Task: estimate the DFT-PBEsol result for a Pb atom occupying a Pt lattice site (Pb<sub>Pt</sub>) in Cu<sub>6</sub>Ir<sub>3</sub>Pt (P-6m2) (x_Pb = 14.3%).
Answer: a 2.649 Å, c-axis length 21.33 Å, average distance from the dopant site to its 12 nearest neighbors 2.792 Å and lattice volume change on a per-atom basis 0.820 %

Task: estimate the DFT-r2SCAN result for Ge substituting for Al in In2AlN3 (P3m1) (1 in 4).
Answer: ΔE<sub>sub</sub> 3.33 eV

Q: What does DFT-r2SCAN give for Ca3CdC4O12 (P-1)?
A: The conduction-band effective mass is 1.00 m_0.

Q: What does DFT-PBEsol give for BaZrO<sub>3</sub> (I4/mcm)?
A: The computed largest E<sub>g</sub> near the Fermi energy is 3.145 eV and the computed energy gap between occupied and unoccupied states is 3.145 eV.
Experimentally, BaZrO3 (Pm-3m) has a band gap of 5.02 eV (powder, diffuse reflectance).